First-principles data

We ran r2SCAN on trigonal lithium metaniobate and found that its volume is 10.6 Å³/atom. As measured, it has a volume of 10.62 Å³/atom (diffraction).
We ran r²SCAN+U on tetragonal Mg6HgMnO8 (P4/mmm) and found that its volume is 10.5 Å³/atom.
When orthorhombic Pd3Pb2Te (Cmcm) is calculated with r2SCAN, the volume is 21.9 Å³/atom.
When rhombohedral SrBi2Te4 (R-3m) is calculated with PBEsol, the volume is 34.6 Å³/atom.
When Y2MgGa2 (P4/mbm) is calculated with PBEsol, the volume is 22.6 Å³/atom.
When tetragonal In3AlP4 (I-42m) is calculated with HSEsol, the volume is 23.7 Å³/atom.
We ran r²SCAN+rVV10 on tetragonal MgHg4Te5 (I-4m2) and found that its volume is 34.5 Å³/atom.
We ran r²SCAN+rVV10 on stannite CuZn2InS4 and found that its volume is 20.1 Å³/atom.